Computed values

Compound; Space group; System; Method; Remark; Theoretical Eg [eV]; measured
CaTiO3; No. 38; -; PBE0; -; 4.53; CaTiO3 (Pnma): band gap = 3.4 eV (n-type)
rock-salt ScN; Fm-3m; +3.6% biaxial strain in the (001) plane; PW91; -; 0.00; unstrained ScN (Fm-3m): band gap = 0.9 eV
Mg5Se4Te; No. 119; -; PBEsol; -; 1.81; -
SnPtTe4; -; freestanding sheet; PBE; doubtful: the gap is so narrow that the bands may be crossed or inverted; 0.04; -
In2GaAlO6; No. 146; +4.5% biaxial strain in the (10-10) plane, other dimensions held; HSE03; -; 2.78; -
MgZn2-type Be2Cr; -; -1.6% biaxial strain in the (10-10) plane; RPBE; doubtful; 0.00; -
In2Ga3PSb4; No. 160; -; BLYP; -; 0.00; -
Hg6S3Se2Te; No. 8; -; PBE+SOC; doubtful: so small a gap may close between the k-points; 0.04; -
YGaAl2N4; No. 111; -; TPSS; -; 1.84; -
Ge2HfN4; Pm; +3% biaxial strain in the (010) plane; PBE; -; 1.21; -
3R-MoS2; No. 160; at 2 GPa; PBE0@PBE; -; 1.72; -
FeOsBi2I2; No. 10; +3% biaxial strain in the (100) plane; PBE; -; 0.00; -
Cd5HgS3Te3; No. 156; +2% biaxial strain in the (11-20) plane; PBE; -; 0.00; -
Cu2AlGaO4; P-3m1; -; GW (G0W0 from PBE); -; 2.33; CuAl0.5Ga0.5O2 (alloy, R-3m): band gap = 2.84 eV (optical absorption)
MnRu3; No. 194; -; PBEsol; -; 0.00; -
WMoP2As2; No. 8; -; AM05; -; 0.00; -
Mg2Cd6S3Se5; No. 8; -; WC; -; 1.00; -
W2MoS4Se2; No. 156; -; LDA; -; 0.67; -
Pb2ZrTiO6; Pmm2; -; mBJ; -; 3.08; -
tetragonal PbTiO3; P4mm; +0.75% uniaxial strain along [110]; PBE; -; 1.92; -
BaSrTi2O6; No. 225; -; WC; -; 1.82; Ba0.5Sr0.5TiO3 (alloy, Pm-3m): optical gap = 3.05 eV (film, spin-coated at 5500 rpm on Si(100), annealed 850 C, reflectance Tauc plot)
FeCu3Co4Mn4Ni4; No. 107; at 5 GPa; PBE; -; 0.00; -
anatase HfO2; I41/amd; +1% biaxial strain in the (001) plane, other dimensions held; GW (G0W0 from PBEsol); -; 6.35; HfO2 (phase not stated): band gap = 6.0 eV (gate oxide)
Ba2PTaO6; No. 123; -; PBE; -; 0.00; -